[N12] Pt5La (Cmmm, orthorhombic): density of states N(E) averaged over approximately E_F ± 0.4 eV = 0.688 states/eV per atom
[PET-OMAD-S (machine-learned potential)] NiPdGe (P4/nmm, tetragonal), (110)-plane biaxial strain: -1.5%: elastic strain energy = 6.094 meV per atom, ⟨σ_∥⟩ (tension positive) = -4.955 GPa
[hybrid DFT (HSE06)] AlGa2B6 (R-3m): calculated band gap E_g = 0.00 eV
[PET-OMat-S (machine-learned potential)] ordered CdS0.25Se0.75 (Pm, monoclinic), (001)-plane biaxial strain: -0.8%: minimum optical phonon frequency ω_min at the Γ point (imaginary modes negative) = 35.01 1/cm
[TM] MgBaSb (I4/mmm, tetragonal): density of states N(E) averaged over approximately E_F ± 0.2 eV = 0.245 states/eV per atom
[DFT (PBEsol)] TaTiMo2P4 (Pmm2) (remark: without LO-TO splitting): highest-frequency Γ mode without LO–TO splitting = 426 1/cm
[TASK] Mo2SSeTe2 (R3m, rhombohedral): electron effective mass = 0.81 m₀
[optPBE-vdW] K4AgCl5 (R-3m): volume per atom = 29.2 Å³ per atom
[DFT (PBEsol)] ordered Si0.4375Ge0.5625 (P3m1, trigonal), uniaxially strained by +1.6% along [0001] (remark: without LO-TO splitting): highest-frequency Γ mode without LO–TO splitting = 474 1/cm
[DFT (PBEsol)] HfIn4O8 (C2/m, monoclinic) (remark: doubtful): m_h* (harmonic average over directions) = 4.074 m₀
[PET-OMat-S (machine-learned potential)] V3IrGeSi3 (R3), on the lattice of Co3IrGeSi3 (remark: without LO-TO splitting): highest-frequency Γ mode without LO–TO splitting = 515 1/cm
[MACE-MPA-0 (machine-learned potential)] Bi3Sb3WO12 (R3, rhombohedral): volume per atom = 16.4 Å³ per atom
[DFT (r2SCAN)] alpha-Mg, -3.6% strain along the [11-20] axis, no transverse cell relaxation: mean NN distance = 3.077 Å, minimum first-shell distance around Mg = 3.077 Å, maximum distance from Mg to its first-shell neighbors = 3.163 Å
[DFT (PBEsol)] Al9WNbHf (Fmm2, orthorhombic): ΔH_f = -0.32 eV atom⁻¹
[DFT (PBEsol)] CoRhTa (P6_3/mmc, hexagonal), (0001)-plane biaxial strain: +3%: minimum optical phonon frequency ω_min at the Γ point (imaginary modes negative) = 74.56 1/cm
[DFT (PBEsol)] CoCrNb (Imma, orthorhombic), under 6 GPa pressure: density of states N(E) averaged over approximately E_F ± 0.2 eV = 1.326 states/eV per atom
[DFT (PBEsol)] vacancy-ordered double perovskite SnRb2Br6, (001)-plane biaxial strain: +1.5%: volume per atom = 33.8 Å³ per atom
[hybrid DFT (HSE06)] ringwoodite (Mg2SiO4), uniaxially strained by -1.5% along [111]: calculated band gap E_g = 7.04 eV [measured: unstrained Mg2SiO4 (forsterite, Pnma): band gap = 8.7 eV (300 K, normal-incidence specular reflectance)]
[hybrid DFT (HSE06)] Na4SiCN4 (C2/m, monoclinic): calculated band gap E_g = 2.20 eV
[DFT (r2SCAN)] YLaSeS (R3m, rhombohedral): calculated band gap E_g = 0.00 eV
[DFT (PBEsol)] MnRb2Cl4 (I4/mmm, tetragonal): calculated band gap E_g = 2.17 eV
[r2SCAN+D4] 6H-ZnS (P6_3mc, hexagonal): volume per atom = 19.4 Å³ per atom [measured: ZnS (10-layer polytype, P63mc): volume = 19.76 Å³/atom (diffraction)]
[DFT (LDA)] GaTiB (P-6m2, hexagonal), (0001)-plane biaxial strain: +1%, cell clamped out of plane (remark: without LO-TO splitting): highest-frequency Γ mode without LO–TO splitting = 623 1/cm
[mBJ] Ga4NAs2P (I-42m): calculated band gap E_g = 1.08 eV